Simulation summary

compound, symmetry, case, method, remark, ΔHf [eV atom⁻¹], expt.
Pt2Si, Pnma, -, BLYP, doubtful: it includes the strain energy of another functional's geometry, -0.40, "Pt2Si (I4/mmm): formation enthalpy = -190 kJ/mol (298.15 K, calorimetry)"
As2GaN3, P3m1, -, DFT (PBEsol), -, 0.36, -
tetragonal Hf2CaPbO6, P4/mmm, -, DFT (PBEsol), -, -2.99, -
Ag2CuAl, I-4m2, -, DFT (PBEsol), -, -0.08, -
HfWO4, P4/mmm, -, WC, doubtful: it includes the strain energy of another functional's geometry, -2.60, -
LuLaGeI2, -, sheet, SevenNet-l3i5 (machine-learned potential), -, -1.29, -
rhombohedral In13Pd7Fe6, R-3, -, DFT (PBE), -, -0.07, -
cubic InLaLi2, Fm-3m, -, SCAN, -, -0.44, -
orthorhombic SnGeTe2, Pmc21, -, r2SCAN meta-GGA, doubtful: it includes the strain energy of another functional's geometry, -0.11, -
orthorhombic MnCd3S4, Pmm2, -, DFT (PBEsol), -, -0.60, -
MoSn2, P6222, -, DFT-LDA, -, 0.14, -
trigonal Zr2HfCN2, P3m1, -, DFT (PBE), -, -1.52, -
triclinic Fe6Ti2LiO13, P1, -, PBE+U, -, -2.18, -
Sb2Al3As5, R3m, -, DFT-LDA, -, -0.12, -
monoclinic NbTaC, P2/m, -, DFT (PBE), doubtful: it includes the strain energy of another functional's geometry, -0.60, -
rhombohedral Al2SnSiO6, R3, -, MACE-MPA-0 (machine-learned potential), -, -2.42, -